{"compound": "LaIn2BiTeS3", "space_group": "Pm", "method": "DFT (r2SCAN)", "theoretical band gap [eV]": 0.70}
{"compound": "AgAlO2", "space_group": "Pna21", "system": "-3.6% biaxial strain in the (001) plane", "method": "DFT (r2SCAN)", "average volume per atom [Å3/atom]": 12.2, "expt.": "unstrained AgAlO2 (Pna21): volume = 12.73 Å³/atom (diffraction)"}
{"compound": "L10 AuCu", "space_group": "P4/mmm", "method": "TPSS", "density of states within about 0.2 eV of the Fermi energy [states/eV per atom]": 0.286, "average band velocity magnitude at E_F [10⁵ m/s]": 9.550}
{"compound": "wurtzite MgSe", "system": "(0001) in-plane biaxial strain of -1%", "method": "DFT (r2SCAN)", "average volume per atom [Å3/atom]": 26.0}
{"compound": "ZnCd2SeTe2", "space_group": "Cm", "method": "Stillinger-Weber (force field)", "average volume per atom [Å3/atom]": 29.9}
{"compound": "LaTiPt2Al", "space_group": "I-4m2", "method": "r2SCAN-L", "heat of formation [eV atom⁻¹]": -1.04}
{"compound": "ZrSi2", "space_group": "Cmcm", "system": "under uniaxial strain of +1.5% in the [100] direction", "method": "hybrid DFT (HSE06)", "average volume per atom [Å3/atom]": 16.6, "expt.": "unstrained ZrSi2 (Cmcm): volume = 16.79 Å³/atom (diffraction)"}
{"compound": "Ga2PtRu", "space_group": "P4/mmm", "method": "DFT (PBEsol)", "density of states within about 0.2 eV of the Fermi energy [states/eV per atom]": 0.299, "G_H [GPa]": 71.11, "modulus of elasticity (Hill average) [GPa]": 192.2, "c11 [GPa]": 306.5, "c12 [GPa]": 158.7, "c13 [GPa]": 184.6}
{"compound": "Ba3Sr3P3I2Cl", "space_group": "Cm", "method": "DFT (r2SCAN)", "theoretical density [g cm⁻³]": 4.033, "mean nearest-neighbour (NN) spacing [Å]": 3.162, "lattice parameter a [Å]": 7.989, "cell length b [Å]": 13.83, "cell length c [Å]": 8.310, "conventional unit-cell parameter β [°]": 108.6}
{"compound": "HfSe3", "space_group": "P2_1/m", "method": "r2SCAN+D3(BJ)", "lattice parameter a [Å]": 5.398, "cell length b [Å]": 3.724, "cell length c [Å]": 9.456, "theoretical density [g cm⁻³]": 7.320, "mean nearest-neighbour (NN) spacing [Å]": 2.531, "conventional unit-cell parameter β [°]": 97.57, "expt.": "a = 5.379 Å (295 K, powder X-ray diffraction, on the paper's own axes)"}
{"compound": "CsRbAu2Cl2F4", "space_group": "Cm", "method": "DFT (r2SCAN)", "average volume per atom [Å3/atom]": 25.6}
{"compound": "ordered Ta0.25Nb0.75Cr2", "space_group": "P-4m2", "method": "PET-OMat-S (machine-learned potential)", "heat of formation [eV atom⁻¹]": -0.07}
{"compound": "ordered Mg0.5Zn0.5RbF3", "space_group": "Fm-3m", "method": "LAK", "theoretical E_g (direct) [eV]": 6.651}
{"compound": "AlKGeO4", "space_group": "I-4", "method": "RPA@r2SCAN", "heat of formation [eV atom⁻¹]": -2.51}
{"compound": "VZr2Ti", "space_group": "F-43m", "method": "PBEsol+SOC", "density of states within about 0.2 eV of the Fermi energy [states/eV per atom]": 1.729, "maximum atom-resolved spin moment [μ_B]": 1.769, "maximum absolute site-resolved orbital moment m_orb [μ_B]": 0.034}
{"compound": "MoZr2S6", "space_group": "C2/m", "method": "r2SCAN+rVV10", "total magnetic moment per atom [μB per atom]": 0.22}
{"compound": "MoGeSi", "space_group": "I4mm", "method": "BEEF-vdW", "heat of formation [eV atom⁻¹]": -0.25}
{"compound": "ZnAu2Cl4", "space_group": "I-42m", "method": "PET-OMat-S (machine-learned potential)", "average volume per atom [Å3/atom]": 28.9}
{"compound": "AgTi", "space_group": "Pmma", "method": "EAM (force field)", "minimum optical phonon frequency ω_min at the Γ point (imaginary modes negative) [cm^-1]": 65.42}
{"compound": "GaY2Lu3N6", "space_group": "P-6m2", "method": "DFT (PBEsol)", "remark": "without LO-TO splitting", "top zone-centre optical mode [cm^-1]": 736}
{"compound": "spinel Mg2GeO4", "method": "hybrid DFT (HSE06)", "theoretical band gap [eV]": 5.28, "expt.": "Mg2GeO4 (spinel, Fd-3m): optical gap = 5.1 eV (film, spectroscopic ellipsometry)"}
{"compound": "Zr2TiAu", "space_group": "P4/mmm", "system": "+1.6% biaxial strain in the (100) plane, other dimensions held", "method": "DFT (r2SCAN)", "remark": "without LO-TO splitting", "top zone-centre optical mode [cm^-1]": 223}
{"compound": "ScRbGeBr3Cl3", "space_group": "P1", "method": "DFT (r2SCAN)", "theoretical density [g cm⁻³]": 2.997, "mean nearest-neighbour (NN) spacing [Å]": 2.648, "lattice parameter a [Å]": 6.896, "cell length b [Å]": 6.911, "cell length c [Å]": 7.365, "mean Cl–neighbor distance (2 nearest neighbors) [Å]": 2.588}
{"compound": "ordered MgZn0.5Cd0.5PtO4", "space_group": "Imm2", "system": "[010] axis strained by +1%, remaining dimensions unchanged", "method": "DD-RSH-CAM", "theoretical band gap [eV]": 3.98}